Calculated properties

C<sub>6</sub>H<sub>8</sub>Cl<sub>6</sub>Cu<sub>2</sub>N<sub>4</sub> [No. 2], -2.4% biaxial strain in the (001) plane, other dimensions held by LDA (remark: not the ground state) => largest spin moment on one atom 0.049 μB
Pd<sub>2</sub>Pt<sub>7</sub> [No. 162] by WC => calculated band gap 0.0 eV
Al<sub>4</sub>Ga<sub>2</sub>NiY [No. 166] by PET-OMat-S (machine-learned potential) (remark: without LO-TO splitting) => highest zone-center phonon frequency 283 cm-1
CdPbTe<sub>2</sub> [No. 123] by optB88-vdW => elastic Debye temperature 177.5 K
GdGa2 [P6/mmm], +2% uniaxial strain along [1-100] by r²SCAN => volume 22 Å³/atom; vs experimental value: unstrained GdGa2 (P6/mmm): volume = 21.30 Å³/atom (diffraction)
AlIrLiNb [No. 216] by optPBE-vdW (remark: doubtful: the gap is so narrow that the bands may be crossed or inverted) => calculated band gap 0.1 eV
FK<sub>3</sub>O<sub>4</sub>Se [No. 140], +2.25% shear strain between [100] and [001] by PBE0@PBE => calculated smallest direct gap 7.072 eV
Ag2B [P63/mmc] by r²SCAN => bulk modulus 112 GPa
GeO<sub>8</sub>Sn<sub>3</sub> [No. 47], -1% biaxial strain in the (010) plane by r²SCAN => hole mass (harmonic mean over directions) 1.529 m_e, energy relative to the unstrained cell 4.368 meV/atom, mean in-plane stress, positive in tension -5.712 GPa
MnC18N5H16O4 [P-1], +4.5% uniaxial deformation along [001], cell otherwise fixed by LDA+U (remark: doubtful) => hole mass (harmonic mean over directions) 2.105 m_e
CrCoPt6 [P4mm] by GGA-PBEsol => density of states within about 0.4 eV of the Fermi level 1.304 states/eV per atom, largest spin moment on one atom 2.624 μB
GeIn<sub>4</sub>O<sub>4</sub> [No. 36] by SevenNet-l3i5 (machine-learned potential) => bulk modulus 41 GPa
Ba2IrCuAl4 [Amm2], +1.2% biaxial strain in the (100) plane by GGA-PBEsol => density of states within about 0.2 eV of the Fermi level 0.586 states/eV per atom, energy relative to the unstrained cell 1.961 meV/atom, mean in-plane stress, positive in tension 1.179 GPa
X2-Y2SiO5 [C2/c], +1.5% biaxial strain in the (010) plane by HSE => calculated band gap 6.4 eV; vs experimental value: unstrained Y2SiO5 (C2/c): optical gap = 6.69 eV (8 K)
Ca<sub>2</sub>Lu<sub>2</sub>O<sub>5</sub> [No. 123] by MACE-MPA-0 (machine-learned potential) (remark: without LO-TO splitting) => highest zone-center phonon frequency 734 cm-1
MoNTa [No. 129], at 3 GPa by r²SCAN => density of states within about 0.2 eV of the Fermi level 0.255 states/eV per atom
Ti3Pt3Ge2Si [Imm2], -1.6% biaxial strain in the (001) plane by r²SCAN => volume 17 Å³/atom
Al<sub>4</sub>Ni<sub>2</sub>Ru [No. 160] by MACE-MPA-0 (machine-learned potential) (remark: without LO-TO splitting) => highest zone-center phonon frequency 339 cm-1
AuGaZn<sub>2</sub> [No. 123] by PBEsol+D3(BJ) => density of states within about 0.2 eV of the Fermi level 0.250 states/eV per atom, mean Fermi velocity 10.52 10⁵ m/s
Pb2CSn [Ama2], +1% biaxial strain in the (001) plane by r²SCAN => density of states within about 0.2 eV of the Fermi level 0.301 states/eV per atom, energy relative to the unstrained cell 1.370 meV/atom, mean in-plane stress, positive in tension 0.921 GPa
BaCoP<sub>2</sub>V [No. 119] by MACE-MPA-0 (machine-learned potential) => elastic constant C44 44.71 GPa, Poisson's ratio (Hill average) 0.273, longitudinal speed of sound in a polycrystal 4.998 km/s, transverse speed of sound in a polycrystal 2.794 km/s, elastic Debye temperature 344.4 K
Mn<sub>3</sub>Sn [No. 225], -4.5% uniaxial strain along [001] by OFR2 (remark: not the ground state; doubtful) => volume 14 Å³/atom; vs experimental value: unstrained Mn3Sn (P63/mmc): volume = 15.77 Å³/atom (diffraction)
Co<sub>2</sub>MnPb [No. 225], -0.75% uniaxial strain along [001] by GGA-PBEsol (remark: doubtful) => spin polarisation near the Fermi level 48.39 %
Cd<sub>2</sub>Co<sub>3</sub> [No. 123] by r²SCAN (remark: doubtful) => spin polarisation near the Fermi level -43.75 %
Ba<sub>2</sub>BiO<sub>6</sub>Sc [No. 225] by r²SCAN0 => calculated band gap 4.5 eV
MgN<sub>5</sub>Zr<sub>4</sub> [No. 71], +3% biaxial strain in the (001) plane by PET-OMAD-S (machine-learned potential) => energy relative to the unstrained cell 29.37 meV/atom, mean in-plane stress, positive in tension 12.98 GPa
Nb2MoWPt2Al10 [Fmm2], at 10 GPa by r²SCAN => volume 14 Å³/atom
wurtzite cadmium(II) sulfide, +2% biaxial strain in the (10-10) plane, other dimensions held by GGA-PBEsol => mean electron effective mass 0.11 m_e; vs experimental value: unstrained CdS (P63mc): electron mass = 0.2 m_e (300 K)
CrGeMn<sub>2</sub>S<sub>6</sub> [No. 146] by HSE => calculated band gap 0.0 eV
Al<sub>8</sub>IrNi<sub>2</sub>PtRh<sub>4</sub> [No. 44], -4.5% uniaxial strain along [001], other dimensions held by BEEF-vdW => density of states within about 0.4 eV of the Fermi level 0.460 states/eV per atom
Cd<sub>2</sub>S<sub>3</sub>Se<sub>2</sub>Sn<sub>3</sub> [No. 166] by vdW-DF => hole mass (harmonic mean over directions) 0.362 m_e
Ag<sub>4</sub>CuMo<sub>3</sub> [No. 10] by EAM (force field) (remark: doubtful: it relaxed to a cell whose proportions differ from the given one's by over 8%) => volume 17 Å³/atom